compound & symmetry & experiment & functional & result \\
\hline
monoclinic HgSe & C2/c, #15 & HgSe (F-43m): volume 28.07 Å³/atom (diffraction) & optB86b-vdW & volume 26.9 Å³ per atom \\
triclinic Lu$_4$Hf$_3$O$_{12}$ & P-1, #2 & - & a fit to the RPA's screening (on r2SCAN's bands) & inverse range of the screening 1.46 Å⁻¹ \\